DFT results

crystal; symmetry; experiment; method; mean atomic volume [Å³/atom]
CdNa₄OF₄; I4/mmm, No. 139; -; r2SCAN meta-GGA; 12.3
MgSiO3; Cc; MgSiO3 (Pbca): volume 10.42 Å³/atom (diffraction); r2SCAN meta-GGA; 13.5
Al₃VC₃; R3m, No. 160; -; DFT (PBEsol); 11.4
Be₄LiP₃; R-3m, No. 166; -; r2SCAN meta-GGA; 13.3
Cu2SiO5; P4/nmm; -; r2SCAN meta-GGA; 11.0
Hf₃YN₅; Cmcm, No. 63; -; r2SCAN meta-GGA; 12.6
Ba2Sb2Te5; P21/c; -; r2SCAN meta-GGA; 38.3
W3O8; P2/c; -; r2SCAN+U; 12.2
ZrGa₂O₃; P2₁/c, No. 14; -; r2SCAN meta-GGA; 13.5
anti-Ruddlesden-Popper Ca4Sb2O; I4/mmm; volume 25.53 Å³/atom (diffraction); r2SCAN+rVV10; 25.2
ZnGeO₂; Pca2₁, No. 29; -; r2SCAN meta-GGA; 14.3
Sn₂Pb₂CaBa; R-3m, No. 166; -; r2SCAN meta-GGA; 35.2
Bi₄OTe₃IF₃; R-3m, No. 166; -; r2SCAN+rVV10; 26.7
BiIn₅Se; P-3m1, No. 164; -; r2SCAN+rVV10; 29.2
Mn3FeIrPd3; P4mm; -; r2SCAN meta-GGA; 14.3
CaIn3Ge4; P3m1; -; r2SCAN meta-GGA; 25.1
CoNb₂P; P2₁/m, No. 11; -; r2SCAN meta-GGA; 14.4
Ho2ScGe2; P4/mbm; -; r2SCAN meta-GGA; 22.4
K₄S₂CO₃; Amm2, No. 38; -; r2SCAN meta-GGA; 20.7
Li2Mn2GeO5; Cmc21; -; r2SCAN meta-GGA; 11.5
Al2TeS5; R-3m; -; r2SCAN+rVV10; 20.8
Co₂BaO₃; I4₁/amd, No. 141; -; r2SCAN meta-GGA; 13.8
Ag3ZrNbS5; P3; -; r2SCAN+rVV10; 20.5
PdIn; P213; -; DFT (PBEsol); 17.5